cubic AlAs was studied in GGA-PBE, where its average volume per atom equals 24 Å3/atom. Experimentally, AlAs (F-43m) has a volume of 22.67 Å³/atom (diffraction). Within LDA, a (100)-oriented surface of MnP-type GeNi (t<sub>film</sub> = 10.7 Å) is found to have a work function of 4.7 eV. A (11-20)-oriented surface of Cd<sub>2</sub>S<sub>3</sub>TeZn<sub>2</sub> (space group P3m1) (t<sub>film</sub> = 6.1 Å) was studied in PBEsol+D3, where its IP equals 5.6 eV. The (100) surface of CuSe2 (space group Pnnm) (5.0 Å film) was studied in GGA-PBEsol, where its work function equals 5.1 eV. A (100)-oriented surface of orthorhombic MgN<sub>2</sub>Si (t<sub>film</sub> = 5.3 Å) was studied in PBE+D3 (remark: doubtful: it includes the strain energy of another functional's geometry), where its surface energy σ equals 2.2 J m-2. Within LDA, a (11-20)-oriented surface of CdMnTe<sub>2</sub> (space group P-3m1) (t<sub>film</sub> = 6.1 Å) is found to have a calculated VBM–CBM gap of 0.0 eV. Experiment gives bulk CdMnTe2 (alloy, F-43m) a band gap of 2.1 eV (293 K, optical absorption edge). BiF<sub>4</sub>Na (space group R-3m) was studied in SevenNet-0 (machine-learned potential) (remark: without LO-TO splitting), where its highest phonon wavenumber at q = 0 (without LO–TO splitting) equals 406 cm⁻¹. A (001)-oriented surface of ε-NTi<sub>2</sub> (space group P4<sub>2</sub>/mnm) (t<sub>film</sub> = 4.5 Å) was studied in GGA-PBEsol, where its work function equals 3.5 eV. Within WC, Co<sub>4</sub>MoNb (space group F-43m) is found to have a DOS near E<sub>F</sub> (about ±0.4 eV) of 1.651 states/eV per atom. Ta3VO8 (space group C222) was studied in SevenNet-0 (machine-learned potential) (remark: doubtful: it relaxed to a cell whose proportions differ from the given one's by over 8%), where its bulk modulus B equals 133 GPa. Ta substituting for Sn in MoSnS4 (space group P-6m2) (1 in 4) was studied in r2SCAN+D3(BJ), where its substitutional energy equals -2.5 eV. A (11-20)-oriented surface of CaEu (space group P-6m2) (t<sub>film</sub> = 7.8 Å) was studied in GGA-PBE (remark: doubtful), where its DOS near E<sub>F</sub> (about ±0.2 eV) equals 1.467 states/eV per atom and its spin polarisation near the Fermi level equals 33.21 %. Within GGA-PBE, the (111) surface of diamond-cubic Ge (space group Fd-3m) (6.7 Å film, hydrogen-capped) is found to have an IP of 4.6 eV. A (100)-oriented surface of HgNa<sub>2</sub>O<sub>2</sub> (space group I4/mmm) (t<sub>film</sub> = 3.5 Å) was studied in GGA-PBE, where its surface energy σ equals 0.3 J m-2. Phosphorus replacing carbon in CNTaW (space group Pmm2) (1/8 substitution) was studied in MACE-MPA-0 (machine-learned potential), where its substitutional energy equals 0.6 eV. Within GGA-PBEsol, a (11-20)-oriented surface of Li<sub>2</sub>Si (space group R-3m) (t<sub>film</sub> = 4.3 Å) is found to have a surface energy σ of 0.7 J m-2.